Ta₂Se₈I (space group I422)
functional: MACE-MPA-0 (machine-learned potential)
cell volume per atom: 28.9 Å3/atom

Co₃Cu₃Sn₂ (space group Pmm2)
functional: GGA-PBEsol
cell volume per atom: 12.9 Å3/atom

CoAl₇ (space group C2/m)
functional: GGA-PBEsol
cell volume per atom: 14.8 Å3/atom

BiSbS₃ (space group R3m)
functional: PBE+D3(BJ)
cell volume per atom: 24.5 Å3/atom

WNbO4 (space group Cmmm)
functional: r²SCAN
cell volume per atom: 11.4 Å3/atom

antifluorite sodium sulfide
functional: MACE-MPA-0+D3(BJ) (machine-learned potential)
cell volume per atom: 22.5 Å3/atom
expt.: volume 23.39 Å³/atom (diffraction)

Al₃As₂Sb (space group P3m1)
functional: PET-OMat-S (machine-learned potential)
cell volume per atom: 25.7 Å3/atom

rhombohedral bismuth triiodide (space group R3̄)
functional: PBE+D3(BJ)
cell volume per atom: 42.2 Å3/atom
expt.: volume 42.23 Å³/atom (diffraction)

TaTiP₂ (space group P4/mmm)
functional: DFT-LDA
cell volume per atom: 15.1 Å3/atom

Nb₂AsP (space group Pc)
functional: GGA-PBEsol
cell volume per atom: 16.3 Å3/atom

Sr2TiZrO6 (space group P4/mmm)
functional: GGA-PBE
cell volume per atom: 13.5 Å3/atom

zinc-blende gallium phosphide (space group F4̄3m)
functional: PBEsol+D3(BJ)
cell volume per atom: 20.1 Å3/atom
expt.: volume 20.24 Å³/atom (diffraction)

Sc2Pb4NbBiO12 (space group Pmm2)
functional: GGA-PBEsol
cell volume per atom: 14.0 Å3/atom

NiAs-type nickel(II) telluride
functional: CHGNet 0.3.0 (machine-learned potential)
cell volume per atom: 18.4 Å3/atom
expt.: volume 18.15 Å³/atom (diffraction)

germanium-I
functional: GGA-PBE
cell volume per atom: 24.2 Å3/atom
expt.: volume 22.63 Å³/atom (diffraction)

c-boron arsenide
functional: GGA-PBEsol
cell volume per atom: 13.8 Å3/atom
expt.: volume 13.63 Å³/atom (diffraction)

V2Al5 (space group P4/mbm)
functional: PET-MAD-S 1.6 (machine-learned potential)
cell volume per atom: 15.4 Å3/atom

Rb₃Au₃Sb₂ (space group R3̄m)
functional: GGA-PBEsol
cell volume per atom: 32.1 Å3/atom
expt.: volume 32.49 Å³/atom (diffraction)

CeNi₂SiGe (space group I4mm)
functional: PET-OMat-S (machine-learned potential)
cell volume per atom: 16.1 Å3/atom

Ag (silver) (space group Cmcm)
functional: MACE-MPA-0 (machine-learned potential)
cell volume per atom: 18.0 Å3/atom
expt.: Ag (Fm-3m): volume 17.06 Å³/atom (diffraction)

Al₄PSb₂As (space group Pmm2)
functional: r²SCAN
cell volume per atom: 25.4 Å3/atom

In₂Ga₄Se₃S₃ (space group Cm)
functional: PBE+D3(BJ)
cell volume per atom: 24.5 Å3/atom

Ta₃CN₂ (space group Imm2)
functional: PET-OMAD-S (machine-learned potential)
cell volume per atom: 11.5 Å3/atom

fcc copper
functional: DFT-LDA
cell volume per atom: 11.0 Å3/atom
expt.: volume 11.81 Å³/atom (diffraction)